orthorhombic dibarium silicate | r²SCAN, Reuss's bound at 300 K | r2SCAN Reuss-averaged bulk modulus at 300 K: 73.3 GPa
GeSi7 (P-43m) | r²SCAN, Reuss's bound at 300 K | r2SCAN Reuss-averaged bulk modulus at 300 K: 92.0 GPa
Ti4AlC2 (Cmcm) | r²SCAN, Reuss's bound at 300 K | r2SCAN Reuss-averaged bulk modulus at 300 K: 162.5 GPa
Mn3Co20B6 (Fm-3m) | r²SCAN, Reuss's bound at 300 K | r2SCAN Reuss-averaged bulk modulus at 300 K: 194.7 GPa
Dy3SnSe2 (Immm) | r²SCAN+rVV10, Reuss's bound at 300 K | r2SCAN Reuss-averaged bulk modulus at 300 K: 72.2 GPa
Th3P4-type Nd3Te4 | r²SCAN, Reuss's bound at 300 K | r2SCAN Reuss-averaged bulk modulus at 300 K: 50.3 GPa
rhombohedral elemental antimony | r²SCAN+rVV10, Reuss's bound at 300 K | r2SCAN Reuss-averaged bulk modulus at 300 K: 32.1 GPa; vs lab value: bulk modulus = 38.3 GPa (measurement temperature between 1 and 300 K)
LiEuSn (Pnma) | r²SCAN, Reuss's bound at 300 K | r2SCAN Reuss-averaged bulk modulus at 300 K: 32.8 GPa
AgIn3P2Se2 (P-4m2) | r²SCAN+rVV10, Reuss's bound at 300 K | r2SCAN Reuss-averaged bulk modulus at 300 K: 60.9 GPa
Fe9Co7 (Pm-3m) | r²SCAN, Reuss's bound at 300 K | r2SCAN Reuss-averaged bulk modulus at 300 K: 196.4 GPa
AlFe4Zr (F-43m) | r²SCAN, Reuss's bound at 300 K | r2SCAN Reuss-averaged bulk modulus at 300 K: 113.3 GPa
WC-type tantalum(III) nitride | r²SCAN, Reuss's bound at 300 K | r2SCAN Reuss-averaged bulk modulus at 300 K: 350.5 GPa; vs lab value: bulk modulus = 369 GPa (powder, synchrotron XRD in a diamond anvil cell to 41 GPa)
ordered Sr0.25Ca0.75O (R-3m) | r²SCAN, Reuss's bound at 300 K | r2SCAN Reuss-averaged bulk modulus at 300 K: 104.0 GPa
romarchite (tin(II) oxide) | r²SCAN+rVV10, Reuss's bound at 300 K | r2SCAN Reuss-averaged bulk modulus at 300 K: 27.5 GPa; vs lab value: bulk modulus = 35 GPa
CaPd2Sc (P4/mmm) | r²SCAN, Reuss's bound at 300 K | r2SCAN Reuss-averaged bulk modulus at 300 K: 73.9 GPa
Sc2Cu17 (R-3m) | r²SCAN, Reuss's bound at 300 K | r2SCAN Reuss-averaged bulk modulus at 300 K: 131.7 GPa
CuIn2Sm (Cmcm) | r²SCAN, Reuss's bound at 300 K | r2SCAN Reuss-averaged bulk modulus at 300 K: 69.6 GPa
B4Ca2NiRh4 (Fmmm) | r²SCAN, Reuss's bound at 300 K | r2SCAN Reuss-averaged bulk modulus at 300 K: 150.2 GPa
moganite (silicon(IV) oxide) (C2/c) | r²SCAN, Reuss's bound at 300 K | r2SCAN Reuss-averaged bulk modulus at 300 K: 23.3 GPa; vs lab value: SiO2 (amorphous, fused silica): bulk modulus = 38 GPa
CMn6NSn2 (P4/mmm) | r²SCAN, Reuss's bound at 300 K | r2SCAN Reuss-averaged bulk modulus at 300 K: 92.9 GPa
CaCu2Si (P21/c) | r²SCAN, Reuss's bound at 300 K | r2SCAN Reuss-averaged bulk modulus at 300 K: 80.7 GPa
CrB-type tantalum monoboride | r²SCAN, Reuss's bound at 300 K | r2SCAN Reuss-averaged bulk modulus at 300 K: 291.7 GPa; vs lab value: bulk modulus = 302 GPa (compression measurement)
As2CaO6 (P-31m) | r²SCAN, Reuss's bound at 300 K | r2SCAN Reuss-averaged bulk modulus at 300 K: 115.9 GPa
double perovskite La2NaO6Ta | r²SCAN, Reuss's bound at 300 K | r2SCAN Reuss-averaged bulk modulus at 300 K: 100.3 GPa
IrNb3 (Pm-3n) | r²SCAN, Reuss's bound at 300 K | r2SCAN Reuss-averaged bulk modulus at 300 K: 228.6 GPa
aluminium diboride (AlB2) (P6/mmm) | r²SCAN, Reuss's bound at 300 K | r2SCAN Reuss-averaged bulk modulus at 300 K: 175.8 GPa; vs lab value: bulk modulus = 170 GPa
O7Si2Ti2 (C2/m) | r²SCAN, Reuss's bound at 300 K | r2SCAN Reuss-averaged bulk modulus at 300 K: 154.1 GPa
Nd3S4 (I-43d) | r²SCAN, Reuss's bound at 300 K | r2SCAN Reuss-averaged bulk modulus at 300 K: 76.6 GPa
HfZr3N4 (P-3m1) | r²SCAN, Reuss's bound at 300 K | r2SCAN Reuss-averaged bulk modulus at 300 K: 251.6 GPa
CrMnSi2 (P21) | r²SCAN, Reuss's bound at 300 K | r2SCAN Reuss-averaged bulk modulus at 300 K: 180.2 GPa
Fe3Co4Al (P4/mmm) | r²SCAN, Reuss's bound at 300 K | r2SCAN Reuss-averaged bulk modulus at 300 K: 194.6 GPa
o-MAX AlC2Mo2Ti | r²SCAN, Reuss's bound at 300 K | r2SCAN Reuss-averaged bulk modulus at 300 K: 222.9 GPa